Simulation summary

Compound; Symmetry; Case; measured; Functional; Remark; Calculated VBM–CBM gap [eV]
trigonal strontium platinum oxide (SrPt2O6); P-31m; -; -; TM; -; 0.00
tetragonal Fe5Pt2PdNi2 intermetallic; P4/mmm; -; -; BLYP; -; 0.00
orthorhombic palladium selenide (PdSe2); Pnnm; -; PdSe2 (Pbca): band gap 0.4 eV (thermal gap); r2SCAN+D3(BJ); -; 0.00
weberite-type La3TaO7; Cmcm; -; band gap 4.6 eV (orthorhombic weberite); DFT-r2SCAN; -; 3.94
tetragonal Ir3Pt2Al5 intermetallic; P4/mmm; +1% biaxial strain in the (001) plane; -; SCAN; -; 0.00
monoclinic C4Se6; P21/c; at 1 GPa; -; SG4; -; 1.04
tetragonal SrNi2Ga2 intermetallic; I4/mmm; -; -; HISS; doubtful: it relaxed to a cell whose proportions differ from the given one's by over 8%; 0.00
monoclinic C7H5BrO2; P21; -; -; r2SCAN+D3(BJ); -; 2.43
tetragonal ScPt2Zn intermetallic; P4/mmm; -; -; vdW-DF-cx; -; 0.00
monoclinic WHf2Se3Te3; Cm; at 4 GPa; -; optB88-vdW; -; 0.00
orthorhombic Sn4Se3Te; Cmmm; -1.2% biaxial strain in the (010) plane; -; r2SCANh; -; 0.22
NbW5Mo; Fmm2; +1.5% biaxial strain in the (001) plane; -; HSE03; -; 0.00
trigonal tungsten molybdenum oxide (WMo2O8); P-3m1; +3% biaxial strain in the (001) plane; -; r2SCAN-L; -; 0.00
monoclinic CuScAlSe2Te2; C2; -; -; DFT-HSE06; -; 0.00
K2GeF6; P-3m1; -1.2% biaxial strain in the (0001) plane; -; DFT-PBEsol; -; 6.08
monoclinic TaTiVZrS8; P2/m; -; -; r2SCAN+D3(BJ); -; 0.00
rhombohedral indium gallium zinc oxide (InGaZnO4); R3m; +0.5% biaxial strain in the (10-10) plane; unstrained InGaZnO4 (R-3m): band gap 3.27 eV (powder, optical gap); DFT-HSE06; -; 2.96
LaAlH6; R-3m; -; -; r2SCANh; doubtful; 1.36
orthorhombic Ti5C2N3; Immm; +1.5% biaxial strain in the (001) plane; -; DFT-HSE06; -; 0.00
La4Ge2SSe; Cmmm; -; -; SCAN; -; 0.00
monoclinic zinc vanadium oxide (ZnV2O6); C2; -3% uniaxial strain along [100], other dimensions held; ZnV2O6 (C2): optical gap 2.09 eV (from a Tauc plot for an indirect gap, at an unstated temperature, by diffuse reflectance, on a powder); DD-r2SCANH; -; 4.75
rhombohedral magnesium zinc selenide (Mg3Zn4Se7); R3m; -; -; HSE12; -; 2.90
orthorhombic AgC2N3; Pnma; -3% biaxial strain in the (001) plane; -; SCAN; -; 3.68
orthorhombic lithium tin oxide (Li2SnO3); Cmc21; -; -; HSE06@PBE; -; 3.70